In experiments on InGa3N4 (alloy, P63mc), the band gap is 2.55 eV (film, 105 nm, 295 K, optical transmission). At the PBEsol level, trigonal InGa3N4 in P3m1 shows a theoretical widest gap near the Fermi level of 0.677 eV and a theoretical gap between filled and empty levels of 0.677 eV.

Measurements on MgGeN2 (Pna21) find a band gap of 4.28 eV (film, optical transmittance). At the RPBE level, a sulfur-on-nitrogen substitution (site 1 of 2) in orthorhombic MgGeN2 (1 in every 16 substituted) shows a theoretical widest gap near the Fermi level of 2.627 eV and a theoretical gap between filled and empty levels of 0.000 eV.

According to r2SCAN, trigonal Mg6SeTe5 in P3m1 has a theoretical widest gap near the Fermi level of 2.643 eV and a theoretical gap between filled and empty levels of 2.643 eV.

According to r2SCANh, a gallium-on-aluminum substitution (site 4 of 5) in triclinic In2Al5AsSb6 in P1 (1 in every 10 substituted) has a theoretical widest gap near the Fermi level of 1.427 eV and a theoretical gap between filled and empty levels of 1.427 eV.

At the PBE0 level, a neutral oxygen monovacancy in monoclinic Ge2N2O in Cm (supercell of 30 atoms) shows a theoretical widest gap near the Fermi level of 4.382 eV and a theoretical gap between filled and empty levels of 4.382 eV.

According to PBEsol, rhombohedral YSc2InN4 in R-3m has a theoretical widest gap near the Fermi level of 0.640 eV and a theoretical gap between filled and empty levels of 0.640 eV.

As measured, undoped BiSeBr (Pnma) has an optical gap of 1.54 eV (light polarised E perpendicular to c). According to r2SCAN+D3(BJ), neutral interstitial hydrogen in orthorhombic BiSeBr in Pnma (supercell of 24 atoms) has a theoretical widest gap near the Fermi level of 1.554 eV and a theoretical gap between filled and empty levels of 0.000 eV.

Experiment gives undoped Pb0.8Sn0.2S (alloy, Pnma) a band gap of 1.22 eV (295 K, diffuse reflectance). At the r2SCAN level, a neutral sulfur monovacancy (site 3 of 3) in orthorhombic Pb4SnS5 in Immm (supercell of 30 atoms) (remark: doubtful: the k-points may have missed a band edge, or a crossing of bands) shows a theoretical widest gap near the Fermi level of 0.413 eV.

Experimentally, undoped BP (F-43m) has a band gap of 2.0 eV (300 K). At the HSEsol level, neutral interstitial copper in wurtzite BP (supercell of 36 atoms) shows a theoretical widest gap near the Fermi level of 1.172 eV and a theoretical gap between filled and empty levels of 0.000 eV.

According to GFN1-xTB (tight binding), trigonal W2Mo2Se7Te in P3m1 has a theoretical widest gap near the Fermi level of 0.838 eV and a theoretical gap between filled and empty levels of 0.838 eV.

According to vdW-DF, a neutral carbon monovacancy (next to 3 Si and 1 Ti) in rhombohedral TiSiC2 in R3m (supercell of 64 atoms) has a theoretical widest gap near the Fermi level of 1.032 eV and a theoretical gap between filled and empty levels of 0.000 eV.

According to HSE06, monoclinic H2Mg2SiO5 in Cm has a theoretical widest gap near the Fermi level of 6.190 eV and a theoretical gap between filled and empty levels of 6.190 eV.

In experiments on MgZn2O3 (alloy, P63mc), the band gap is 3.99 eV (film, optical transmission). At the HSEsol level, MgZn2O3 in R3 shows a theoretical widest gap near the Fermi level of 3.160 eV and a theoretical gap between filled and empty levels of 3.160 eV.

At the AM05 level, a lithium-on-zinc substitution in trigonal Cd2ZnTe3 in P3m1 (1 in every 4 substituted) shows a theoretical widest gap near the Fermi level of 1.026 eV and a theoretical gap between filled and empty levels of 0.000 eV.

At the PBEsol0 level, a neutral chlorine monovacancy (4-fold site) in orthorhombic KSn2Cl5 in Fmmm (supercell of 32 atoms) (remark: doubtful: the cell's symmetry or starting geometry may have kept it from a lower structure) shows a theoretical widest gap near the Fermi level of 3.240 eV, a theoretical gap between filled and empty levels of 0.460 eV, a net spin moment of the cell of 1 μB and a largest spin moment on one atom of 0.175 μB.

At the B3LYP level, tetragonal MgMn3Te4 in P-4m2 shows a theoretical widest gap near the Fermi level of 3.075 eV, a theoretical gap between filled and empty levels of 3.075 eV and a largest spin moment on one atom of 4.285 μB.

According to RPBE, trigonal Zn6S5Se in P3m1 has a theoretical widest gap near the Fermi level of 1.820 eV and a theoretical gap between filled and empty levels of 1.820 eV.

At the HSE06 level, a neutral Se-on-S antisite (site 1 of 6) in TiSnS3Se in P3m1 (36-atom cell) shows a theoretical widest gap near the Fermi level of 0.472 eV and a theoretical gap between filled and empty levels of 0.472 eV.

At the PBE0 level, trigonal Na2PtC2 in P-3m1 shows a theoretical widest gap near the Fermi level of 1.694 eV and a theoretical gap between filled and empty levels of 1.694 eV.

At the HSE06@PBE level, tetragonal LaOF in P4/nmm shows a theoretical widest gap near the Fermi level of 6.945 eV and a theoretical gap between filled and empty levels of 6.945 eV.

According to PBEsol0, tetragonal Sr2ZrTiO6 in I4/m has a theoretical widest gap near the Fermi level of 4.839 eV and a theoretical gap between filled and empty levels of 4.839 eV.

As measured, undoped Cr2O3 (R-3c) has a band gap of 3.4 eV. According to r2SCAN, a chlorine-on-oxygen substitution in rhombohedral Cr2O3 in R-3c (1 in every 24 substituted) has a theoretical widest gap near the Fermi level of 2.236 eV and a theoretical gap between filled and empty levels of 0.000 eV.

Experiment gives undoped ZnO (zinc blende, F-43m) a band gap of 3.27 eV. According to PBE, a neutral oxygen monovacancy in zinc-blende ZnO (supercell of 32 atoms) has a theoretical widest gap near the Fermi level of 1.745 eV and a theoretical gap between filled and empty levels of 1.745 eV.

When In0.5Ga0.5N (alloy, wurtzite, P63mc) is measured, the band gap is 1.75 eV (film, 295 K, optical absorption). According to HSE06@PBE, neutral antisite indium on the gallium sublattice in trigonal InGaN2 in P3m1 (supercell of 36 atoms) has a theoretical widest gap near the Fermi level of 1.346 eV and a theoretical gap between filled and empty levels of 1.346 eV.

According to HSE06@PBE, monoclinic KLiNb2O6 in C2 has a theoretical widest gap near the Fermi level of 5.626 eV and a theoretical gap between filled and empty levels of 5.626 eV.

In the lab, undoped BN (P-6m2) shows an optical gap of 6.04 eV (deep-UV cryogenic micro-photoluminescence of the exciton). At the HSE06@PBE level, a germanium-on-boron substitution (site 1 of 2) in hexagonal BN in P-6m2 (1 in every 18 substituted) shows a theoretical widest gap near the Fermi level of 2.201 eV, a theoretical gap between filled and empty levels of 1.716 eV, a net spin moment of the cell of 1 μB and a largest spin moment on one atom of 0.206 μB.

Measurements on undoped B6As (R-3m) find a band gap of 3.47 eV. According to HSE06@PBE, neutral interstitial oxygen in rhombohedral B6As in R-3m (supercell of 56 atoms) has a theoretical widest gap near the Fermi level of 3.337 eV and a theoretical gap between filled and empty levels of 3.337 eV.

At the HSE06@PBE level, Sn substituting for Ge in GeSiO4 in P-421m (1 in 4) shows a theoretical widest gap near the Fermi level of 4.763 eV and a theoretical gap between filled and empty levels of 4.763 eV.

At the r2SCAN level, a mercury-on-indium substitution (next to 3 As and 1 P) in trigonal InGaPAs in P3m1 (1 in every 8 substituted) shows a theoretical widest gap near the Fermi level of 0.368 eV and a theoretical gap between filled and empty levels of 0.000 eV.

According to HSE06, a gold-on-lead substitution (site 3 of 3) in tetragonal Pb3ZrTi2O9 in P4mm (1 in every 6 substituted) (remark: doubtful) has a theoretical widest gap near the Fermi level of 1.833 eV.

According to HSE06@PBE, neutral antisite bismuth on the antimony sublattice (site 1 of 2) in trigonal GeBi2Sb2Te7 in P3m1 (supercell of 36 atoms) has a theoretical widest gap near the Fermi level of 0.485 eV and a theoretical gap between filled and empty levels of 0.485 eV.

At the PBEsol level, a neutral phosphorus monovacancy (site 2 of 2) in monoclinic Li8P2BrCl in P2/m (supercell of 24 atoms) shows a theoretical widest gap near the Fermi level of 0.637 eV and a theoretical gap between filled and empty levels of 0.000 eV.